Calculated properties

Task: estimate the r2SCAN+SOC result for Ti3MnFe2 (P4/mmm).
Answer: density of states within about 0.2 eV of the Fermi energy 0.397 states/eV per atom, largest single-site spin moment (m_max) 1.422 Bohr magnetons and maximum on-site orbital magnetic moment (absolute value) 0.012 Bohr magnetons

Q: What does HSE06 give for Ga5IrTa3 (No. 189)?
A: The density of states within about 0.2 eV of the Fermi energy is 0.486 states/eV per atom.

Task: estimate the r2SCAN+rVV10 result for BiSn2SbSe5 (No. 160).
Answer: density of states within about 0.2 eV of the Fermi energy 0.087 states/eV per atom

Task: estimate the MS1 result for Rh3Nb (No. 221).
Answer: density of states within about 0.2 eV of the Fermi energy 0.443 states/eV per atom and avg. Fermi velocity vF 5.853 10⁵ m/s

Q: What does LDA give for InV3 (No. 223)?
A: The density of states within about 0.2 eV of the Fermi energy is 1.912 states/eV per atom.

Task: estimate the r2SCAN result for LaTiPt2Ga (I-4m2).
Answer: density of states within about 0.2 eV of the Fermi energy 0.846 states/eV per atom, polarization-averaged intraband plasma energy 3.111 eV, Drude ħω_p (ab-plane component) 3.635 eV, Drude ħω_p (c-axis component) 1.615 eV, orientation-averaged ρλ product 17.17 10⁻¹⁶ Ω m² and basal-plane ρλ 12.77 10⁻¹⁶ Ω m²

Task: estimate the LDA result for SnSe (Fmm2).
Answer: density of states within about 0.2 eV of the Fermi energy 0.056 states/eV per atom

Q: What does PBEsol give for SrRhIrGe2 (I-4m2)?
A: The density of states within about 0.2 eV of the Fermi energy is 0.285 states/eV per atom, the modulus of rigidity (Hill average) is 68.17 GPa, the VRH-averaged elastic modulus E is 168.1 GPa, the C11 is 216.7 GPa, the C12 is 82.88 GPa and the C13 is 61.49 GPa.

Q: What does HSE06 give for Ti3C2N (No. 164)?
A: The density of states within about 0.2 eV of the Fermi energy is 0.165 states/eV per atom, the modulus of rigidity (Hill average) is 227.0 GPa, the VRH-averaged elastic modulus E is 539.5 GPa, the C11 is 595.1 GPa, the C12 is 139.5 GPa and the C13 is 132.0 GPa.

Task: estimate the GW (G₀W₀@PBE) result for PtMn (Pm-3m) (remark: not the ground state).
Answer: density of states within about 0.2 eV of the Fermi energy 0.416 states/eV per atom and spin polarization near the Fermi level -17.94 %

Q: What does HSEsol give for Al2PtRh (No. 65)?
A: The density of states within about 0.2 eV of the Fermi energy is 0.210 states/eV per atom and the avg. Fermi velocity vF is 10.18 10⁵ m/s.

Q: What does PBEsol give for ordered MgHf0.5Zr0.5Au2 (No. 123)?
A: The density of states within about 0.2 eV of the Fermi energy is 0.489 states/eV per atom, the modulus of rigidity (Hill average) is 39.59 GPa, the VRH-averaged elastic modulus E is 108.0 GPa, the C11 is 198.3 GPa, the C12 is 80.73 GPa and the C13 is 118.4 GPa.

Q: What does SCAN+rVV10 give for Hf2ZrCN (R3m)?
A: The density of states within about 0.2 eV of the Fermi energy is 0.622 states/eV per atom.

Q: What does LAK give for WMoRu2 (Pmmm)?
A: The density of states within about 0.2 eV of the Fermi energy is 1.003 states/eV per atom and the avg. Fermi velocity vF is 5.032 10⁵ m/s.

Task: estimate the HSE06 result for antiperovskite CuCo3N.
Answer: density of states within about 0.2 eV of the Fermi energy 0.135 states/eV per atom, spin polarization near the Fermi level -35.26 % and largest single-site spin moment (m_max) 1.902 Bohr magnetons

Task: estimate the rMS-RPBEl result for InZnTi4N2 (No. 187) (ε = -3% along [1-100], all other strain components zero).
Answer: density of states within about 0.2 eV of the Fermi energy 0.445 states/eV per atom

Task: estimate the MS2 result for PtCuW2 (No. 123) (remark: doubtful).
Answer: density of states within about 0.2 eV of the Fermi energy 0.788 states/eV per atom and avg. Fermi velocity vF 3.740 10⁵ m/s

Q: What does HSE06 give for ordered Sb2S2.5Te0.5 (No. 12)?
A: The density of states within about 0.2 eV of the Fermi energy is 0.036 states/eV per atom.

Q: What does rev-vdW-DF2 give for Mo2CoB2 (Immm) (+0.5% biaxial strain in the (001) plane)?
A: The density of states within about 0.2 eV of the Fermi energy is 0.538 states/eV per atom.

Q: What does LDA give for CoRuZrSc (No. 216) (at the lattice parameters of ScZrRuIr)?
A: The density of states within about 0.2 eV of the Fermi energy is 0.526 states/eV per atom and the largest single-site spin moment (m_max) is 0.000 Bohr magnetons.

Task: estimate the HSE06 result for Sc3GaO (Pmmm).
Answer: density of states within about 0.2 eV of the Fermi energy 0.385 states/eV per atom

Task: estimate the SCAN result for half-Heusler LuPtBi (F-43m).
Answer: density of states within about 0.2 eV of the Fermi energy 0.043 states/eV per atom

Experiment gives Ni (Fm-3m) an ordered moment of 0.6 μB (for Ni, reduced to saturation at 0 K).
Q: What does PBEsol give for hcp Ni (No. 194)?
A: The density of states within about 0.2 eV of the Fermi energy is 1.968 states/eV per atom, the avg. Fermi velocity vF is 2.028 10⁵ m/s, the spin polarization near the Fermi level is -83.32 % and the largest single-site spin moment (m_max) is 0.700 Bohr magnetons.

Task: estimate the r2SCAN+SOC result for AlCuLaSi2 (No. 119).
Answer: density of states within about 0.2 eV of the Fermi energy 0.397 states/eV per atom

Task: estimate the r2SCAN result for Pt4HfYSi2 (No. 187) (at the lattice parameters of YHfPt4Ga2).
Answer: density of states within about 0.2 eV of the Fermi energy 0.180 states/eV per atom

Q: What does r2SCAN give for V4SiC2S (No. 187) (at the lattice parameters of Ti4SiC2S)?
A: The density of states within about 0.2 eV of the Fermi energy is 0.777 states/eV per atom.

Q: What does r2SCAN+rVV10 give for AgLiMg2 (No. 225)?
A: The density of states within about 0.2 eV of the Fermi energy is 0.320 states/eV per atom, the avg. Fermi velocity vF is 10.88 10⁵ m/s, the polarization-averaged intraband plasma energy is 7.672 eV and the orientation-averaged ρλ product is 9.668 10⁻¹⁶ Ω m².

Task: estimate the WC result for Al2PtMo (No. 123).
Answer: density of states within about 0.2 eV of the Fermi energy 0.663 states/eV per atom and avg. Fermi velocity vF 3.605 10⁵ m/s

Q: What does HSE06 give for PtIrW2 (No. 123)?
A: The density of states within about 0.2 eV of the Fermi energy is 0.457 states/eV per atom and the avg. Fermi velocity vF is 6.046 10⁵ m/s.

Q: What does TM give for AlCuIr2 (No. 99)?
A: The density of states within about 0.2 eV of the Fermi energy is 0.762 states/eV per atom and the avg. Fermi velocity vF is 3.418 10⁵ m/s.

Task: estimate the HSE06 result for Nb2Zr2CN (No. 10) (at the lattice parameters of Zr2Mo2CN).
Answer: density of states within about 0.2 eV of the Fermi energy 0.320 states/eV per atom

Q: What does r2SCAN give for PdTa2 (No. 140)?
A: The density of states within about 0.2 eV of the Fermi energy is 0.869 states/eV per atom, the polarization-averaged intraband plasma energy is 3.671 eV, the Drude ħω_p (ab-plane component) is 3.201 eV, the Drude ħω_p (c-axis component) is 4.465 eV, the orientation-averaged ρλ product is 12.92 10⁻¹⁶ Ω m² and the basal-plane ρλ is 15.87 10⁻¹⁶ Ω m².